First-principles data

[r2SCAN+rVV10] Rb2GeS3 [C2/m]: mean atomic volume = 30.0 Å3/atom; vs experiment: volume = 30.40 Å³/atom (296 K, diffraction)
[r2SCAN] Ru4SiP [Pmc21]: mean atomic volume = 13.2 Å3/atom